With DFT (r2SCAN), we obtain for BaLi2O2 in I41/amd, tetragonal a V/N of 15.8 Å^3/atom.
Calculations on CaGeN in P4/nmm, tetragonal with optB88-vdW yield a density of states within about 0.4 eV of the Fermi energy of 0.174 states/eV per atom.
Calculations on NbSe2H in R3m with rVV10 yield a heat of formation of -0.71 eV per atom.
With DFT (r2SCAN), we obtain for Ga2S2Te in I41md a calculated energy gap of 2.47 eV.
With TASK, we obtain for In2Ga2P2AsSb in C2, monoclinic (3/3 superlattice) a hole conductivity effective mass (directional harmonic mean) of 0.182 m₀.
Calculations on B19 WIr with SevenNet-0 (machine-learned potential) yield a heat of formation of -0.40 eV per atom.
Calculations on BaSrSb4 in Pm (1 + 1 superlattice) with DFT-LDA (remark: doubtful: it includes the strain energy of another functional's geometry) yield a heat of formation of -0.77 eV per atom.
With DFT (r2SCAN), we obtain for L12 TiIr3 a V/N of 14.3 Å^3/atom. In the lab, TiIr3 (Pm-3m) shows a volume of 14.36 Å³/atom (diffraction).
With hybrid DFT (HSE06), we obtain for LiLuPdSi in F-43m a V/N of 16.0 Å^3/atom.
With HISS+SOC, we obtain for Sc2SeSF2 in P4mm, tetragonal (1/1 superlattice) a calculated energy gap of 1.79 eV.
Calculations on B2 VRu in Pm-3m, cubic with DFT (r2SCAN) yield a density of states within about 0.4 eV of the Fermi energy of 1.562 states/eV per atom.
Calculations on RbKBa2P2 in P-4m2, tetragonal (1/1 superlattice) with vdW-DF-cx yield a heat of formation of -0.69 eV per atom.
With hybrid DFT (HSE06), we obtain for Ti3Pt in Pm-3m a density of states within about 0.4 eV of the Fermi energy of 0.814 states/eV per atom.
With hybrid DFT (HSE06), we obtain for BaCaCuZn4Ge3 in Pmm2, orthorhombic (1/1 superlattice) a density of states within about 0.4 eV of the Fermi energy of 0.276 states/eV per atom.
With DFT (PBEsol), we obtain for W2BC2 in Imm2, orthorhombic a density of states within about 0.4 eV of the Fermi energy of 0.412 states/eV per atom.
Calculations on Nb2V2Pt in P2/c (2 + 2 superlattice) with PET-MAD-S 1.6 (machine-learned potential) yield a heat of formation of -0.22 eV per atom.